GaIn<sub>3</sub>S<sub>2</sub>Se<sub>2</sub> (P3m1, no. 156) (-1.5% biaxial strain in the (0001) plane) was studied in GLLB-SC, where its computed minimum direct band gap equals 1.643 eV.

Within HSE06, TiSnS4 (P3m1) is found to have a computed minimum direct band gap of 1.403 eV.

Ba<sub>2</sub>O<sub>6</sub>TiZr (P4/mmm, no. 123) (+1% uniaxial strain along [001]) was studied in r2SCAN, where its computed minimum direct band gap equals 2.742 eV.

Within PBEsol, AlSb (F-43m) (-0.5% uniaxial strain along [111]) is found to have a computed minimum direct band gap of 1.435 eV. Experiment gives unstrained AlSb (zincblende, F-43m) a smallest direct gap of 2.22 eV.

Within RPBE, CuAu-ordered GaAlAs2 (P-4m2) is found to have a computed minimum direct band gap of 0.794 eV.

Within PBE, GeSb<sub>3</sub>ScTe<sub>7</sub> (P3m1, no. 156) is found to have a computed minimum direct band gap of 0.449 eV.

HfLi<sub>2</sub>O<sub>6</sub>W (R3, no. 146) was studied in HSE06@PBE, where its computed minimum direct band gap equals 4.947 eV.

Within r2SCAN, HZO (P2<sub>1</sub>/c, no. 14) is found to have a computed minimum direct band gap of 4.280 eV.

LiInCl2 (R-3m) (at 9 GPa) was studied in revPBE+D3, where its computed minimum direct band gap equals 1.641 eV.

Within PBE+D3, chalcopyrite silver gallium sulfide (I-42d, no. 122) is found to have a computed minimum direct band gap of 1.086 eV. In the lab, AgGaS2 (I-42d) shows a band gap of 2.7 eV.

Within vdW-DF-cx, wurtzite ZnSe (P63mc) (+3% biaxial strain in the (0001) plane) is found to have a computed minimum direct band gap of 1.137 eV. In experiments on unstrained ZnSe (wurtzite, P63mc), the band gap is 2.83 eV.

Within PBE, Al<sub>2</sub>GaN<sub>3</sub> (Cm, no. 8) (Cm order with 39% unlike pairs) is found to have a computed minimum direct band gap of 3.352 eV. Measurements on Al2GaN3 (alloy, P63mc) find a band gap of 4.87 eV (film, optical transmittance and reflectance).

magnesium metagermanate (P4mm, no. 99) was studied in PBE0@PBE, where its computed minimum direct band gap equals 4.778 eV. As measured, MgGeO3 (Pbca) has an optical gap of 5.68 eV (polycrystal, 295 K, diffuse reflectance).

antifluorite potassium hexachloroplatinate was studied in PBEsol, where its computed minimum direct band gap equals 1.695 eV.

Within GW (G0W0 from PBE), HfSSe (P3m1, no. 156) (+1.5% biaxial strain in the (0001) plane) is found to have a computed minimum direct band gap of 2.491 eV.

antimony tribromide (R-3, no. 148) was studied in GW (G0W0 from PBE), where its computed minimum direct band gap equals 3.365 eV.

BaSrMoWO8 (I-4) was studied in r2SCAN, where its computed minimum direct band gap equals 4.491 eV.

AlB<sub>3</sub>N<sub>4</sub> (P-6m2, no. 187) (at 1 GPa) was studied in PBEsol+D3, where its computed minimum direct band gap equals 2.156 eV.

Within r2SCAN, Li<sub>2</sub>O<sub>6</sub>TaV (R-3, no. 148) (on the lattice of Li2TaNbO6) is found to have a computed minimum direct band gap of 1.627 eV.

Within HSE06@PBE, MgZnSSe (P3m1) (+2.4% biaxial strain in the (0001) plane, other dimensions held) is found to have a computed minimum direct band gap of 2.842 eV.

KMgP (P4/nmm, no. 129) was studied in HSE06, where its computed minimum direct band gap equals 2.685 eV.

zinc-blende CdTe (F-43m) (-1.5% biaxial strain in the (001) plane) was studied in HSE06@PBE, where its computed minimum direct band gap equals 1.345 eV. In experiments on unstrained CdTe (cubic, F-43m), the band gap is 1.45 eV.

Within HSE06, As<sub>2</sub>O<sub>8</sub>Pb<sub>3</sub> (C2, no. 5) is found to have a computed minimum direct band gap of 4.729 eV.

Within rev-vdW-DF2, Mo<sub>2</sub>SeTe<sub>7</sub>W<sub>2</sub> (Pm, no. 6) (-1% uniaxial strain along [010]) is found to have a computed minimum direct band gap of 0.813 eV.